Calculated properties

At the r²SCAN+rVV10 level, Ba$_{2}$Ca$_{2}$P$_{2}$O in I4/mmm shows a volume per atom of 25.4 Å^3/atom.

According to r²SCAN+rVV10, Ba2OCl2 in Ibam has a volume per atom of 28.4 Å^3/atom.

At the r²SCANh level, PbS2O7 in C2 shows a volume per atom of 16.1 Å^3/atom.

According to DFT (r2SCAN), Sc2In3Pb3 in P-4m2 has a volume per atom of 25.1 Å^3/atom.

According to r²SCAN+rVV10, PdAlF5 in Imma (no spin) has a volume per atom of 15.1 Å^3/atom.

At the DFT (r2SCAN) level, Rb$_{3}$Cd$_{2}$As$_{2}$F$_{13}$ in C2/m shows a volume per atom of 16.9 Å^3/atom.

At the DFT (r2SCAN) level, Mn$_{8}$PdAu in P4/mmm shows a volume per atom of 15.1 Å^3/atom.

At the DFT (PBE) level, ilmenite-type CaPbO3 in R-3 shows a volume per atom of 15.0 Å^3/atom.

According to DFT (r2SCAN), SrIr$_{3}$Ge$_{2}$ in P6/mmm has a volume per atom of 17.7 Å^3/atom.

According to DFT (PBE), Y$_{3}$Sc$_{3}$NiTe$_{2}$ in P-62m has a volume per atom of 24.3 Å^3/atom.

At the DFT (PBE) level, HfIrSn in P-62m shows a volume per atom of 19.3 Å^3/atom.

According to r²SCAN0, CaSiF₆ in Fm-3m, cubic has a volume per atom of 15.0 Å^3/atom.

At the DFT (r2SCAN) level, LiNbTeO$_{6}$ in R3 shows a volume per atom of 11.3 Å^3/atom.

When HoBi (Fm-3m) is measured, the volume is 30.20 Å³/atom (diffraction). At the r²SCAN+rVV10 level, HoBi (holmium monobismuthide) in Fm-3m shows a volume per atom of 30.5 Å^3/atom.

At the DFT (r2SCAN) level, FeBe$_{4}$Si in F-43m shows a volume per atom of 8.2 Å^3/atom.

According to hybrid DFT (HSE06), CsLaTa2O7 in P4/mmm has a volume per atom of 15.8 Å^3/atom.